| Formula | Symmetry | System | Theory | Remark | Result | measured |
|---|---|---|---|---|---|---|
| zinc-blende ZnTe(110) slab | - | thickness t = 10.9 Å | DFT-LDA | - | ionization energy 5.42 eV | ionisation energy = 5.76 eV ((110) face) |
| Mo₄S₄Se₃Te | P3m1 | neutral Se vacancy defect (site 1 of 3), 36 atoms per supercell, pure elements as reference | MACE-MPA-0+D3(BJ) (machine-learned potential) | - | formation energy 2.70 eV | - |
| In₃Al₂P₂As₃ | R3m | - | SevenNet-l3i5+D3(BJ) (machine-learned potential) | - | formation energy -0.29 eV per atom | - |
| Mg₇ZnS₈ | Cmmm | Bi-for-Mg substitution (site 1 of 4), sublattice concentration 1/21 | DFT-LDA | - | theoretical widest gap near the Fermi level 1.571 eV; theoretical gap between filled and empty levels 0.000 eV | - |
| In₅P₄As(112̄0) slab | R3m | thickness t = 8.5 Å | MACE-MPA-0 (machine-learned potential) | - | surface energy 0.52 J/m² | - |
| carbon | - | substitutional P atom in a sheet, sublattice concentration 1/54 | DFT (PBE) | - | lattice constant a 2.474 Å; height between the outermost atoms 1.250 Å; mean distance from the doped site to its 3 nearest neighbours 1.734 Å; change in area per atom 0.677 % | - |
| monoclinic caustic soda(010) slab | P2₁/m | thickness t = 5.1 Å | DFT (PBE) | doubtful: it includes the strain energy of another functional's geometry | surface energy 0.49 J/m² | - |
| CuPt-type Ga₂AsSb | - | neutral As vacancy defect, supercell size: 28 atoms | DFT (PBE) | - | mean outward shift of the defect site's first shell of neighbours -0.649 Å; largest shift of a host atom 2.485 Å | - |
| Cd₂ZnS₃(100) slab | C2 | thickness t = 12.0 Å | PET-OMat-S (machine-learned potential) | - | surface energy 0.36 J/m² | - |
| tin(IV) sulfide | Fd3̄m | - | DFT (PBEsol) | - | theoretical smallest direct gap 1.167 eV | SnS2 (P-3m1): smallest direct gap = 2.88 eV (optical measurement) |
| Ti6InAlC2 | P4/mmm | - | r2SCAN meta-GGA | doubtful: the average over energy may be far from the value at the Fermi level itself, and can even change the other way | density of states within about 0.4 eV of the Fermi level 0.620 states/eV per atom | - |
| SnSiO₄(100) slab | C2 | thickness t = 10.0 Å | DFT (PBEsol) | doubtful: so small a gap may close between the k-points | theoretical band gap 0.02 eV | - |